First-principles data

At the PBE level, TiFeTe (F-43m, no. 216) shows a calculated minimum direct band gap of 1.444 eV.

At the PBE+D3(BJ) level, CuYCl4 (P2/m, no. 10) shows a calculated minimum direct band gap of 1.247 eV.

At the PBE level, KBiHf2O6 (Amm2, no. 38) shows a calculated minimum direct band gap of 3.522 eV.

According to PBE, PbSe (F-43m) has a calculated minimum direct band gap of 1.087 eV. Measurements on PbSe (rocksalt, Fm-3m) find a smallest direct gap of 0.29 eV (300 K).

According to HSE06@PBE, Ge5Si9 (C2) (+1.6% biaxial strain in the (001) plane, other dimensions held) has a calculated minimum direct band gap of 1.465 eV.

At the GW (G0W0 from PBE) level, cubic CaTiO3 (Pm-3m) shows a calculated minimum direct band gap of 3.901 eV. In the lab, CaTiO3 (orthorhombic perovskite, Pnma) shows a smallest direct gap of 3.5 eV (Gamma-Gamma, approximate).

At the PBE0@PBE level, hexagonal BaCl2 (-1% uniaxial strain along [0001]) shows a calculated minimum direct band gap of 6.561 eV.

According to HSE03, ordered Au2S0.5Se0.5 (Amm2, no. 38) has a calculated minimum direct band gap of 0.902 eV.

According to PBEsol, PbCd5S2Se4 (Cm, no. 8) has a calculated minimum direct band gap of 1.295 eV.

At the HSE06@PBE level, ordered Si2.5Ge0.5N4 (Pm, no. 6) (-1.5% uniaxial strain along [100]) shows a calculated minimum direct band gap of 5.667 eV.

According to HSE06@PBE, Zn3SSeTe (Imm2, no. 44) has a calculated minimum direct band gap of 2.050 eV.

According to GW (G0W0 from PBE), HgBrI (P-4m2, no. 115) has a calculated minimum direct band gap of 1.663 eV. As measured, HgBrI (alloy, Cmc21) has a band gap of 2.7 eV (approximate absorption edge from UV-vis diffuse reflectance).

At the HSE06@PBE level, ordered MoSe1.75Te0.25 (Cm, no. 8) shows a calculated minimum direct band gap of 1.532 eV.

According to BLYP, cubic perovskite CsCdCl3 (-1.5% biaxial strain in the (001) plane) has a calculated minimum direct band gap of 1.682 eV. In experiments on unstrained CsCdCl3 (P63/mmc), the optical gap is 4.75 eV (optical absorption).

According to r²SCAN+D3(BJ), AlB2N2P (Cm, no. 8) (+0.5% biaxial strain in the (001) plane) has a calculated minimum direct band gap of 1.471 eV.

At the PBE level, ordered Mg0.125Zn0.875O (R3m, no. 160) shows a calculated minimum direct band gap of 0.783 eV.